Calculated properties

Sn<sub>7</sub>S<sub>2</sub>Se<sub>5</sub> in R-3m by DFT (PBEsol) → volume 26.3 Å³ per atom
B<sub>3</sub>NP<sub>2</sub> in P3m1, +1.5% uniaxial strain along [11-20] by DFT (PBE) → volume 10.0 Å³ per atom
LiPdCoF6 in P42nm by PBE+U → volume 11.9 Å³ per atom
zinc oxide in P6<sub>3</sub>mc by DFT (PBE) → volume 12.4 Å³ per atom
LaYSc<sub>2</sub>O<sub>6</sub> in Pm, at 3 GPa by DFT (PBE) → volume 13.5 Å³ per atom
GaAlAs<sub>2</sub> in C222, +3% biaxial strain in the (010) plane by GFN1-xTB (tight binding) → volume 23.4 Å³ per atom
Na<sub>4</sub>Br<sub>3</sub>Cl in Pm-3m by MACE-MPA-0 (machine-learned potential) → volume 26.6 Å³ per atom
SrZn<sub>2</sub>Sb<sub>2</sub> in P-3m1, +3% uniaxial strain along [11-20] by SevenNet-l3i5 (machine-learned potential) → volume 28.2 Å³ per atom; vs experiment: unstrained SrZn2Sb2 (P-3m1): volume 27.06 Å³/atom (diffraction)
Ba<sub>4</sub>ICl<sub>7</sub> in Pm by vdW-DF-cx → volume 30.3 Å³ per atom
BaPbTi<sub>2</sub>O<sub>6</sub> in Amm2 by PBEsol+U (remark: doubtful) → volume 12.6 Å³ per atom
fluorite-type platinum dialuminide, +2% biaxial strain in the (001) plane by PET-OMAD-S (machine-learned potential) → volume 17.4 Å³ per atom; vs experiment: unstrained PtAl2 (Fm-3m): volume 17.20 Å³/atom (diffraction)
RuCuAl in F-43m, -3% biaxial strain in the (111) plane by RPBE → volume 15.3 Å³ per atom
Ni<sub>2</sub>GeSi in Pmn2<sub>1</sub>, +2.4% uniaxial strain along [001] by PET-OMat-S (machine-learned potential) → volume 12.9 Å³ per atom
Re3B in Cmcm, +2% uniaxial strain along [100] by PET-OMat-S (machine-learned potential) → volume 12.7 Å³ per atom; vs experiment: unstrained Re3B (Cmcm): volume 12.21 Å³/atom (diffraction)
ScInO<sub>3</sub> in R32, R32 order with 88% unlike pairs by DFT (PBEsol) → volume 12.2 Å³ per atom
stannite copper manganese tin sulfide in I-42m by DFT (PBEsol) → volume 19.7 Å³ per atom